1. Cr2SSe (space group P3m1): DFT (PBEsol) density 4.142 g/cm³, mean distance to the nearest neighbour 2.378 Å, lattice constant a 3.963 Å, lattice constant c 6.336 Å, mean distance from the Cr site to its 4 nearest neighbours 2.416 Å
2. GaSc2N3 (space group P3m1): DFT (PBEsol) density 4.484 g/cm³, mean distance to the nearest neighbour 2.079 Å, lattice constant a 3.601 Å, lattice constant c 13.30 Å, mean distance from the Sc site to its 4 nearest neighbours 2.109 Å
3. In2HfTaSi2 (space group P-3m1): DFT (PBE) density 9.570 g/cm³, mean distance to the nearest neighbour 2.742 Å, lattice constant a 4.796 Å, lattice constant c 5.621 Å, mean distance from the Ta site to its 14 nearest neighbours 3.044 Å
4. barium disulfide (BaS2) (space group I4/mmm): DFT (PBEsol) density 4.090 g/cm³, mean distance to the nearest neighbour 2.465 Å, lattice constant a 4.255 Å, lattice constant c 9.034 Å, mean distance from the S site to its first shell of neighbours 2.104 Å [expt.: BaS2 (YbS2 type, C2/c): density = 3.84 g/cm³ (single crystal, X-ray density, X-ray diffraction)]
5. Li2TaBiN4 (space group C2/m): DFT-LDA density 8.492 g/cm³, mean distance to the nearest neighbour 2.136 Å, lattice constant a 10.19 Å, lattice constant b 3.120 Å, lattice constant c 5.694 Å, β of the conventional cell 96.59 °
6. Sc4YN5 (space group Immm): r2SCAN meta-GGA density 4.665 g/cm³, mean distance to the nearest neighbour 2.249 Å, lattice constant a 3.234 Å, lattice constant b 4.600 Å, lattice constant c 16.21 Å, mean distance from the Y site to its 6 nearest neighbours 2.348 Å
7. ZnTe (space group F-43m): DFT (PBEsol) density 5.747 g/cm³, mean distance to the nearest neighbour 2.626 Å, lattice constant a 6.064 Å, mean distance from the Te site to its 4 nearest neighbours 2.626 Å [expt.: density = 5.636 g/cm³ (zincblende), a = 6.09 Å (zincblende, 300 K)]
8. zinc-blende gallium(III) phosphide: r2SCAN meta-GGA density 4.131 g/cm³, mean distance to the nearest neighbour 2.360 Å, lattice constant a 5.450 Å, mean distance from the Ga site to its 4 nearest neighbours 2.360 Å [expt.: density = 4138 kg/m³ (zincblende, 298 K), a = 5.451 Å (zincblende, 300 K)]
9. Ca2O6PbZr (space group Fm-3m): DFT (PBEsol) density 5.582 g/cm³, mean distance to the nearest neighbour 2.218 Å, lattice constant a 8.266 Å, mean distance from the Ca site to its 12 nearest neighbours 2.923 Å
10. GeSe4Sn (space group C2): PBE+D3(BJ) density 5.901 g/cm³, mean distance to the nearest neighbour 2.629 Å, lattice constant a 12.94 Å, lattice constant b 7.470 Å, lattice constant c 13.46 Å, β of the conventional cell 118.7 °
11. Sn2PtSe6 (space group P-3m1): PBE+D3(BJ) density 7.139 g/cm³, mean distance to the nearest neighbour 2.661 Å, lattice constant a 3.819 Å, lattice constant c 16.69 Å, mean distance from the Se site to its 3 nearest neighbours 2.662 Å
12. GaInN2 (space group P3m1): DFT (PBE) density 6.345 g/cm³, mean distance to the nearest neighbour 2.017 Å, lattice constant a 3.398 Å, lattice constant c 5.562 Å, mean distance from the Ga site to its 4 nearest neighbours 2.025 Å
13. Si3CO8 (space group P1): r2SCAN meta-GGA density 2.221 g/cm³, mean distance to the nearest neighbour 1.514 Å, lattice constant a 4.547 Å, lattice constant b 6.338 Å, lattice constant c 6.714 Å, mean distance from the C site to its 4 nearest neighbours 1.387 Å
14. C1b MnPtSn: DFT (PBE) density 10.18 g/cm³, mean distance to the nearest neighbour 2.694 Å, lattice constant a 6.220 Å, mean distance from the Sn site to its 4 nearest neighbours 2.694 Å [expt.: a = 6.25 Å (cubic half-Heusler, 300 K, powder XRD)]
15. Ga2N5Sc3 (space group R-3m): DFT (PBE) density 5.282 g/cm³, mean distance to the nearest neighbour 2.201 Å, lattice constant a 3.153 Å, lattice constant c 37.71 Å, mean distance from the Ga site to its 6 nearest neighbours 2.180 Å
16. AlN4Y3 (space group Cmmm): DFT (PBEsol) density 5.582 g/cm³, mean distance to the nearest neighbour 2.302 Å, lattice constant a 6.596 Å, lattice constant b 9.523 Å, lattice constant c 3.313 Å, mean distance from the Al site to its 6 nearest neighbours 2.283 Å
17. CuAu-ordered GaInSb2: DFT (PBE) density 5.353 g/cm³, mean distance to the nearest neighbour 2.753 Å, lattice constant a 4.539 Å, lattice constant c 6.443 Å, shortest distance from Ga to another atom 2.722 Å
18. MgPbS2 (space group P3m1): DFT (PBEsol) density 5.713 g/cm³, mean distance to the nearest neighbour 2.732 Å, lattice constant a 3.896 Å, lattice constant c 19.61 Å, mean distance from the Mg site to its 6 nearest neighbours 2.653 Å
19. BrHg2Sb (space group P3m1): DFT (PBE) density 7.650 g/cm³, mean distance to the nearest neighbour 2.872 Å, lattice constant a 4.425 Å, lattice constant c 7.716 Å, mean distance from the Sb site to its 6 nearest neighbours 2.977 Å
20. AgFeO8S2 (space group C2/m): DFT (PBEsol) density 3.852 g/cm³, mean distance to the nearest neighbour 1.582 Å, lattice constant a 8.147 Å, lattice constant b 5.211 Å, lattice constant c 7.232 Å, β of the conventional cell 92.34 °
21. NbZr3O8 (space group R-3m): DFT (PBEsol) density 6.429 g/cm³, mean distance to the nearest neighbour 2.167 Å, lattice constant a 3.563 Å, lattice constant c 34.86 Å, mean distance from the Nb site to its 8 nearest neighbours 2.151 Å
22. Ca3Ga2N4 (space group C2/c): DFT (PBE) density 4.151 g/cm³, mean distance to the nearest neighbour 2.134 Å, lattice constant a 10.70 Å, lattice constant b 8.403 Å, lattice constant c 5.618 Å, β of the conventional cell 91.16 ° [expt.: density = 4.211 g/cm³ (α, monoclinic, X-ray density)]
23. Hf2N4NbTi (space group Cmmm): r2SCAN meta-GGA density 10.59 g/cm³, mean distance to the nearest neighbour 2.186 Å
24. BaHf2O6Sr (space group Pmm2): DFT (PBEsol) density 7.971 g/cm³, mean distance to the nearest neighbour 2.226 Å, lattice constant a 4.133 Å, lattice constant b 8.266 Å, lattice constant c 4.134 Å, mean distance from the Hf site to its 6 nearest neighbours 2.067 Å
25. AuLuSSe (space group R3m): DFT (PBE) density 8.189 g/cm³, mean distance to the nearest neighbour 2.599 Å, lattice constant a 4.151 Å, lattice constant c 19.69 Å, mean distance from the Lu site to its 6 nearest neighbours 2.862 Å
26. BiClRu (space group P3m1): rev-vdW-DF2 density 8.229 g/cm³, mean distance to the nearest neighbour 2.611 Å, lattice constant a 3.453 Å, lattice constant c 6.753 Å, mean distance from the Ru site to its 3 nearest neighbours 2.516 Å
27. NbTe8W3 (space group Pmm2): rev-vdW-DF2 density 8.974 g/cm³, mean distance to the nearest neighbour 2.743 Å, lattice constant a 3.573 Å, lattice constant b 13.95 Å, lattice constant c 6.182 Å, mean distance from the Te site to its 3 nearest neighbours 2.754 Å
28. Li2O6WZr (space group R3): DFT (PBE) density 5.816 g/cm³, mean distance to the nearest neighbour 1.962 Å, lattice constant a 5.214 Å, lattice constant c 14.01 Å, mean distance from the Zr site to its 3 nearest neighbours 2.013 Å
29. hcp calcium metal (space group P63/mmc), started as hcp: DFT (PBEsol) density 1.632 g/cm³, mean distance to the nearest neighbour 3.846 Å, lattice constant a 3.846 Å, lattice constant c 6.367 Å, shortest distance from Ca to another atom 3.846 Å [expt.: a = 3.98, c = 6.52 Å (β, hcp); Ca (fc cubic, Fm-3m): density = 1.55 g/cm³ (293 K)]
30. antiperovskite InLa3N, -3% biaxial strain in the (001) plane: r2SCAN meta-GGA density 6.975 g/cm³, mean distance to the nearest neighbour 2.723 Å, shortest distance from In to its first shell of neighbours 3.524 Å, longest distance from In to its first shell of neighbours 3.612 Å, strain normal to the (001) plane 1.771 % [expt.: unstrained InLa3N (cubic, Pm-3m): density = 6.821 g/cm³ (calculated from X-ray lattice parameter)]
31. shandite-type Co3S2Sn2, spins alternating (0001) planes: DFT (PBEsol) density 7.587 g/cm³, mean distance to the nearest neighbour 2.281 Å [expt.: Co3S2Sn2 (rhombohedral, R-3m): density = 7.25 g/cm³ (298 K, calculated from X-ray cell)]
32. Al6PdPt5 (space group C2/m): DFT (PBEsol) density 12.05 g/cm³, mean distance to the nearest neighbour 2.621 Å, lattice constant a 8.620 Å, lattice constant b 6.145 Å, lattice constant c 6.839 Å, β of the conventional cell 108.8 °